## Pd2ZrSn [Fm-3m]
rev-vdW-DF2 results
V/N: 17.9 A^3/atom

## chalcopyrite CuInSe2 [I-42d]
r2SCANh results
calculated band gap: 0.70 eV
experiment: band gap = 1.04 eV (chalcopyrite, 300 K)

## defect chalcopyrite HgIn2Te4
r2SCAN+D4 results
lattice constant a: 6.311 Å
c: 12.497 Å
experiment: a = 6.174 Å (tetragonal, chalcopyrite type)

## tetragonal Cr5Ge3 [I4/mcm]
r2SCAN+rVV10 results
local spin moment on Cr: 2.97 μ_B

## YIG (Y3Fe5O12)
DFT (r2SCAN) results
isotropic shear modulus: 76.0 GPa
effective isotropic Young modulus Y: 198 GPa
isotropic Poisson's ratio: 0.304
stiffness matrix element C11: 271 GPa
stiffness matrix element C12: 117 GPa
stiffness matrix element C13: 117 GPa
experiment: shear modulus = 78 GPa, Young's modulus = 201.7 GPa (garnet, 296 K, Hill average of single-crystal stiffnesses), Poisson's ratio = 0.29, C11 = 269 GPa (garnet, single crystal, 300 K), C12 = 110.6 GPa (garnet, 298 K)

## triclinic Fe2B2O5 [P-1], r2SCAN+U relaxed structure
r2SCANh results
calculated E_g (direct): 2.48 eV
experiment: band gap = 3.6 eV (absorption edge from diffuse reflectance)

## SnP2S6 [R3]
r2SCAN+D3 results
lattice constant a: 6.011 Å
c: 19.471 Å
experiment: a = 5.999, c = 19.424 Å (layered rhombohedral R3, hexagonal setting)

## perovskite YTiO3 [Pnma]
DFT (r2SCAN) results
lattice constant a: 5.709 Å
lattice constant b: 7.596 Å
c: 5.308 Å
experiment: a = 5.692, b = 7.623, c = 5.343 Å (290 K, X-ray diffraction, on the paper's own axes)

## beta-NaFeO2-type LiInS2
revPBE results
lattice constant a: 7.063 Å
lattice constant b: 8.266 Å
c: 6.655 Å
experiment: a = 6.887, b = 8.05, c = 6.474 Å (diffraction, on the paper's own axes)

## perovskite KZnF3 [Pm-3m]
revPBE+D3 results
static dielectric constant ε_0: 9.7
experiment: static permittivity = 8.85

## triclinic LiSrAl3N4 [P-1]
revPBE+D3 results
V/N: 11.3 A^3/atom

## double perovskite Ba2MgWO6 [Fm-3m]
DFT (r2SCAN) results
remark: without LO-TO splitting
highest Γ-point phonon frequency: 811 cm⁻¹
experiment: highest zone-centre phonon = 807 cm⁻¹ (300 K, Raman spectroscopy)

## tetragonal BiOI
LAK results
lattice constant a: 4.067 Å
c: 9.677 Å
experiment: a = 3.985, c = 9.129 Å (diffraction)

## alpha-ThSi2-type LaSi2
rVV10 results
V/N: 22.2 A^3/atom

## Cr2GeC MAX phase [P63/mmc]
DFT (PBEsol) results
local spin moment on Cr: 0.47 μ_B

## orthorhombic SrHfO3 [Pnma], using the r²SCAN-relaxed structure
QSGW results
calculated band gap: 7.89 eV
experiment: SrHfO3 (Pnma): band gap = 6.1 eV (film, spectroscopic ellipsometry)

## PbCl2-type ThS2 [Pnma]
vdW-DF2 results
formation energy: -2.21 eV per atom
experiment: formation enthalpy = -626.3 kJ/mol (298 K)

## cubic HgCr2S4 [Fd-3m]
PET-OMat, harmonic, on a structure that the potential relaxed and DFT didn't results
remark: without LO-TO splitting
highest Γ-point phonon frequency: 359 cm⁻¹

## tetragonal CaC2 [I4/mmm]
r2SCAN+D4 results
formation energy: -0.12 eV per atom
experiment: formation enthalpy = -59.8 kJ/mol (C11, 298 K)

## GaNb4S8 [F-43m]
RPBE results
formation energy: -0.95 eV per atom

## hexagonal BaMnO3 [P6_3mc], r2SCAN+U relaxed structure
G0W0@r2SCAN+U with spin-orbit coupling results
calculated band gap: 4.21 eV

## fluorite EuF2
revPBE results
net magnetic moment μ: 2.33 μ_B/atom

## orthorhombic PbHfO3 [Pbam]
r2SCANh results
remark: of the electrons alone, at long wavelengths
real part of the refractive index: 2.29
birefringence Δn: 0.0385

## ilmenite NaBiO3
DFT (PBE) results
formation energy: -1.15 eV per atom